LDA gives SrSiF$_{6}$ (space group #148) a volume per atom of 12.7 Å³ per atom.
LDA predicts that C$_{7}$BrF$_{4}$N (space group #33) has a volume per atom of 12.8 Å³ per atom. As measured, it has a volume of 14.34 Å³/atom (180 K, diffraction).
PET-OMat-S (machine-learned potential) gives In$_{4}$Au$_{3}$Ni$_{5}$ (space group #156) a volume per atom of 16.1 Å³ per atom.
TM gives Sn$_{4}$PbSe$_{5}$ (space group #166) a volume per atom of 26.9 Å³ per atom.
PBEsol gives CuCo$_{3}$TiTa (space group #160) (uniaxial strain ε = +1.6% along [0001]) a volume per atom of 12.3 Å³ per atom.
EAM (force field) predicts that NiCo$_{8}$ (space group #139) has a volume per atom of 11.1 Å³ per atom.
TM predicts that Mg3Be3Se5Te (space group P3m1) has a volume per atom of 22.2 Å³ per atom.
r²SCAN+D3(BJ) predicts that C$_{8}$H$_{6}$N$_{2}$O$_{2}$S$_{4}$ (space group #2) has a volume per atom of 12.2 Å³ per atom. Experiment gives it a volume of 12.81 Å³/atom (298 K, diffraction).
PBEsol gives CrNiSb$_{2}$ (space group #194) (remark: not the ground state) a volume per atom of 18.0 Å³ per atom.
PBEsol predicts that RuGe (space group #12) (uniaxial strain ε = -2% along [001]) has a volume per atom of 15.0 Å³ per atom.
HSE06 gives URb$_{2}$Br$_{6}$ (space group #225) a volume per atom of 38.6 Å³ per atom.
r2SCAN predicts that BaVAsO6 (space group P-31m) has a volume per atom of 13.6 Å³ per atom.
HSE06 predicts that Rh2RuAl4 (space group R3m) (+1% biaxial strain in the (0001) plane) has a volume per atom of 14.6 Å³ per atom.
MACE-MPA-0 (machine-learned potential) gives CoIrSi$_{4}$ (space group #166) a volume per atom of 14.3 Å³ per atom.
PBEsol gives La2IrO5 (space group I4/m) a volume per atom of 14.4 Å³ per atom.
r²SCAN+rVV10 gives NiPd5Si3 (space group I-4m2) a volume per atom of 14.7 Å³ per atom.
MS0 predicts that HfZrRuCo (space group F-43m) has a volume per atom of 16.6 Å³ per atom.
PET-OMAD-S (machine-learned potential) predicts that CdAsP (space group C2) (at 1.5 GPa) has a volume per atom of 19.9 Å³ per atom.
PET-MAD-S 1.6 (machine-learned potential) predicts that In$_{4}$Sb (space group #164) has a volume per atom of 26.5 Å³ per atom.
rVV10 gives Mn2CoGe (space group P4/mmm) (-3% biaxial strain in the (001) plane) a volume per atom of 11.9 Å³ per atom.
PET-OMat-S (machine-learned potential) gives Mg2CuFeO3Se (space group P4/nmm) a volume per atom of 13.6 Å³ per atom.
r²SCAN+rVV10 gives NbTe (space group #194) a volume per atom of 21.6 Å³ per atom.
PBEsol gives MoNb$_{2}$S$_{8}$ (space group #12) a volume per atom of 24.8 Å³ per atom.
PBEsol gives ScMg$_{4}$La$_{3}$ (space group #123) a volume per atom of 27.9 Å³ per atom.
PET-OMat-S (machine-learned potential) predicts that NbTl$_{2}$O$_{3}$F (space group #107) (uniaxial strain ε = -0.5% along [100]) has a volume per atom of 17.8 Å³ per atom.
PBEsol predicts that CoPt3 (space group Pm-3m) (-1% uniaxial strain along [001]) has a volume per atom of 14.0 Å³ per atom. Experimentally, unstrained CoPt3 (Pm-3m) has a volume of 14.06 Å³/atom (diffraction).
PET-MAD-S 1.6+D3(BJ) (machine-learned potential) gives C$_{30}$H$_{32}$N$_{2}$O$_{2}$ (space group #2) (under an applied pressure of 3 GPa) a volume per atom of 7.3 Å³ per atom. Measurements on C30H32N2O2 (P-1) at ambient pressure find a volume of 9.14 Å³/atom (293 K, diffraction).
HSE06 gives CoNi12Cu3 (space group P4/mmm) a volume per atom of 11.1 Å³ per atom.
PET-OMat-S (machine-learned potential) predicts that Ti$_{2}$RuO$_{6}$ (space group #149) ((0001) plane strained biaxially by +0.75%) has a volume per atom of 10.6 Å³ per atom.
PBEsol predicts that SnCdPb$_{6}$S$_{8}$ (space group #10) has a volume per atom of 24.6 Å³ per atom.
PBEsol predicts that Ti4MoCu3 (space group P4/mmm) (-2.4% uniaxial strain along [100]) has a volume per atom of 14.3 Å³ per atom.
PET-MAD-S 1.6 (machine-learned potential) gives Al$_{2}$Hf$_{2}$C (space group #166) a volume per atom of 17.5 Å³ per atom.